Simulation summary

Within HSE, the chromium iron boride CrFeB2 (Amm2, orthorhombic) is found to have a magnetic moment per atom of 0.9 Bohr magnetons per atom.
Within HSE, intermetallic CoNi2Cu (P4/mmm, tetragonal) is found to have a magnetic moment per atom of 0.9 Bohr magnetons per atom.
the zirconium niobium molybdenum sulfide ZrNb2MoS8 (P3m1, trigonal) was studied in r²SCAN+D3(BJ) (remark: doubtful: two programs disagree under rVV10), where its magnetic moment per atom equals 0.1 Bohr magnetons per atom.
Within PBEsol+SOC, the magnesium lutetium cobalt oxide MgLu2CoO6 (R-3, rhombohedral) is found to have a magnetic moment per atom of 0.1 Bohr magnetons per atom.
the manganese indium gallium telluride MnInGaTe4 (I-4, tetragonal) (using the MgInGaTe4 cell parameters) was studied in TASK, where its magnetic moment per atom equals 0.7 Bohr magnetons per atom.
Within r²SCAN+rVV10, intermetallic NbCo5 (Cmmm, orthorhombic) is found to have a magnetic moment per atom of 1.1 Bohr magnetons per atom.
Within HSE, CsRbK2CuAs2 (R3m, rhombohedral) is found to have a magnetic moment per atom of 0.1 Bohr magnetons per atom.
Within DFT-LDA, manganese aluminum (MnAl) (Pm-3m, cubic) is found to have a magnetic moment per atom of 0.9 Bohr magnetons per atom.
Within SCAN, NaFeO6Br (P312, trigonal) is found to have a magnetic moment per atom of 0.2 Bohr magnetons per atom.
Within GGA-PBEsol, the barium molybdenum oxide BaMo2O4 (I4_1/amd, tetragonal) (using the CaMo2O4 cell parameters) is found to have a magnetic moment per atom of 0.0 Bohr magnetons per atom.
Within LDA (VWN), vanadium(II) chloride (VCl2) (C2/m, monoclinic) (strained +4.5% in shear between [010] and [001]) is found to have a magnetic moment per atom of 0.0 Bohr magnetons per atom.
intermetallic Y3Co2Zn (P4/mmm, tetragonal) was studied in DFT-LDA, where its magnetic moment per atom equals 0.0 Bohr magnetons per atom.
Within rMGGAC, Mn2FeGe (F-43m) (remark: doubtful) is found to have a magnetic moment per atom of 0.4 Bohr magnetons per atom.
Within HSE, intermetallic HfNi3Zn4 (I4/mmm, tetragonal) (using the HfTi3Zn4 cell parameters) is found to have a magnetic moment per atom of 0.5 Bohr magnetons per atom.
intermetallic NiIr7 (Fm-3m, cubic) was studied in GGA-PBEsol, where its magnetic moment per atom equals 0.3 Bohr magnetons per atom.
Within HSE, ordered EuS0.25Te0.75 (C2/m, monoclinic) is found to have a magnetic moment per atom of 3.5 Bohr magnetons per atom.
L12 CrPt3 (Pm-3m) (+0.75% biaxial strain in the (001) plane) was studied in BEEF-vdW, where its magnetic moment per atom equals 0.7 Bohr magnetons per atom. Experiment gives unstrained CrPt3 (Cu3Au type, Pm-3m) a saturation moment per atom of 0.545 μB (0 K, ordered state).
Within HISS, Ca2CrSbO6 (C2/m) is found to have a magnetic moment per atom of 0.3 Bohr magnetons per atom. Experiment gives Ca2CrSbO6 (P21/c) a saturation moment per atom of 0.235 μB (polycrystal, 2 K, magnetization).
Within GAM, L12 VPt3 (-3% [001] uniaxial strain) is found to have a magnetic moment per atom of 0.3 Bohr magnetons per atom. In the lab, unstrained VPt3 (Cu3Au type, Pm-3m) shows a saturation moment per atom of 0.0253 μB (atomically ordered).
intermetallic Ti3Cu (Fm-3m, cubic) was studied in r²SCAN (remark: doubtful: the cells may be in different spin or electronic states, so their differences needn't come from the stated change), where its magnetic moment per atom equals 1.2 Bohr magnetons per atom.
the tungsten vanadium titanium carbide WVTiC3 (P-6, hexagonal) was studied in GGA-PBEsol, where its magnetic moment per atom equals 0.0 Bohr magnetons per atom.
the ruthenium cobalt lead oxide RuCoPbO6 (P312, trigonal) (8 GPa) was studied in optB88-vdW, where its magnetic moment per atom equals 0.1 Bohr magnetons per atom.
Within r²SCAN+D3(BJ), TaReS3Te (P3m1) is found to have a magnetic moment per atom of 0.2 Bohr magnetons per atom.
the cobalt zinc tin oxide CoZnSn2O6 (R3, rhombohedral) was studied in HSE, where its magnetic moment per atom equals 0.3 Bohr magnetons per atom.